Calculated properties

## Pb4AsTe2Br [P1], Cm order
PET-OMAD-S (machine-learned potential) results
mean atomic volume: 31.7 Å^3/atom

## Mo₂CuCo [P3m1]
r2SCAN results
mean atomic volume: 13.8 Å^3/atom

## Y₂CuO₄ [I4/mmm]
MACE-MPA-0 (machine-learned potential) results
mean atomic volume: 12.7 Å^3/atom

## CuInSn₂P₄ [I4̄]
PBEsol results
mean atomic volume: 23.1 Å^3/atom

## ordered GeS₁.₇₅Se₀.₂₅ [P3m1], +3% (0001) biaxial strain
PBE+D3(BJ) results
mean atomic volume: 20.3 Å^3/atom

## Ga₂AlAs₂Sb [Imm2], -0.75% [100] uniaxial strain
r2SCAN results
mean atomic volume: 24.7 Å^3/atom

## Pb4ZnS2Te3 [Cm]
PBE results
mean atomic volume: 32.8 Å^3/atom

## demicheleite-(I) (BiSI)
r2SCAN+D3(BJ) results
mean atomic volume: 31.1 Å^3/atom
measured: volume 29.62 Å³/atom (diffraction)

## WReTe₄ [P6̄m2]
rev-vdW-DF2 results
mean atomic volume: 25.7 Å^3/atom

## TeI₂ [P4₂/mnm]
r2SCAN+D3(BJ) results
mean atomic volume: 49.0 Å^3/atom

## ordered Hf₀.₅Ti₀.₅WMo [Imm2]
r2SCAN results
mean atomic volume: 17.6 Å^3/atom

## CoSb₆Te₂ [P6̄2m], pressure: 4 GPa
MACE-MPA-0 (machine-learned potential) results
mean atomic volume: 25.1 Å^3/atom

## EuPbS2 [R-3m], -3% biaxial strain in the (0001) plane
PBE results
mean atomic volume: 25.6 Å^3/atom

## K₃PdNiO₄ [Cmcm]
PBE+U results
mean atomic volume: 17.8 Å^3/atom

## AgInSe₂ [I4/mcm]
LDA results
mean atomic volume: 21.6 Å^3/atom
measured: AgInSe2 (I-42d): volume 27.27 Å³/atom (diffraction)

## ThSi [P63/mmc], started as wurtzite
r2SCAN results
mean atomic volume: 33.9 Å^3/atom
measured: ThSi (Pnma): volume 24.08 Å³/atom (diffraction)

## ScCdInO₄ [R3m], +2.4% (0001) biaxial strain
PBEsol results
mean atomic volume: 14.1 Å^3/atom

## TiTaAlC [P-3m1]
PBEsol results
mean atomic volume: 13.9 Å^3/atom

## Mn₃Co₃Pt₂ [P4mm], +1.2% [110] uniaxial strain
PET-OMat-S (machine-learned potential) results
remark: not the ground state
mean atomic volume: 13.2 Å^3/atom

## ordered Ga₁.₅Al₀.₅O₃ [Cm]
SevenNet-0+D3(BJ) (machine-learned potential) results
mean atomic volume: 10.5 Å^3/atom

## AuAg₉InSn [P4mm]
PBE results
mean atomic volume: 18.9 Å^3/atom

## ordered Si₀.₅Ge₂.₅N₄ [Cc], -2.4% (001) biaxial strain
r2SCAN results
mean atomic volume: 11.6 Å^3/atom

## WS₃ [P4/ncc]
PET-MAD-S 1.6 (machine-learned potential) results
remark: doubtful: it relaxed to a cell whose proportions differ from the given one's by over 8%
mean atomic volume: 22.6 Å^3/atom

## Ag₃BO₃ [R3̄c], +1.5% (0001) biaxial strain
PET-OMAD-S (machine-learned potential) results
remark: doubtful: it relaxed to a cell whose proportions differ from the given one's by over 8%
mean atomic volume: 13.1 Å^3/atom
measured: unstrained Ag3BO3 (R-3c): volume 13.59 Å³/atom (diffraction)

## Al₃P₂As [Pmn2₁]
PBE results
mean atomic volume: 21.7 Å^3/atom

## FePd [R-3m], at 3 GPa
EAM (force field) results
mean atomic volume: 13.1 Å^3/atom

## Sn₂SeCTe₅ [P3m1]
rev-vdW-DF2 results
mean atomic volume: 27.8 Å^3/atom

## MnCo₆Pt [P4/mmm]
MACE-MPA-0 (machine-learned potential) results
mean atomic volume: 11.8 Å^3/atom

## LaTiAl₄ [P6/mmm], +4.5% [112̄0] uniaxial strain
PBEsol results
mean atomic volume: 20.1 Å^3/atom

## Fe₄PtNi₃ [C2/m], +1% (001) biaxial strain
PET-OMat-S (machine-learned potential) results
mean atomic volume: 12.1 Å^3/atom

## Ti₄Ir₇Co [C2/m]
PBEsol results
mean atomic volume: 15.1 Å^3/atom

## NbZrO4 [P-4m2]
SevenNet-0 (machine-learned potential) results
mean atomic volume: 11.4 Å^3/atom